DFT results

When CaMg2Bi2 (space group P-3m1) is calculated with WC, the calculated lowest direct band-gap energy E_dir is 0.504 eV.

We ran LDA on As1 In2 P1 (space group P-4m2) (at 2 GPa) and found that its calculated energy band gap is 0.25 eV.

We ran LDA on a 2D sheet of Mo3 O12 W1 (remark: doubtful) and found that its IP is 8.32 eV.

When a 2D sheet of Bi4 Se1 Te5 is calculated with PBEsol, the electron affinity (EA) is 4.58 eV.

We ran PBE+U on F8 Tl3 V1 (space group Cmcm) and found that its net magnetic moment μ is 0.00 μB/atom.

We ran PBE on Ce1 Pt1 Si2 (space group Cmcm) (+1% biaxial strain in the (100) plane, other dimensions held) and found that its net magnetic moment μ is 0.11 μB/atom.

When MnCd3 (space group P4/mmm) is calculated with PET-OMat-S (machine-learned potential) (remark: doubtful: it relaxed to a cell whose proportions differ from the given one's by over 8%), the bulk modulus K is 52 GPa.

Experiment gives NbP (I41md) a band gap of 0 eV (a metal, no gap). When NbP (space group I41md) is calculated with revTPSS, the calculated energy band gap is 0.00 eV.

We ran LDA on a 2D sheet of S1 Se5 Sn3 (remark: doubtful) and found that its IP is 6.21 eV.

When CsNaPb2Br6 (space group P4/mmm) (on the lattice of CsNaPb2I6) is calculated with PBEsol, the average distance from each atom to its closest neighbor is 3.362 angstrom and the mean bond length between the Br site and its 2 nearest neighbours is 3.121 angstrom.

In experiments on SiC (3-layer polytype, F-43m) at ambient pressure, the highest zone-centre phonon is 795 cm⁻¹ (Raman). When 4H-silicon carbide (at 15 GPa) is calculated with PBE (remark: without LO-TO splitting), the highest-frequency Γ mode without LO–TO splitting is 956 1/cm.

When lanthanum niobate (LaNbO4) (space group P-4m2) is calculated with SCAN (remark: doubtful), the electron effective mass m* is 0.73 m₀.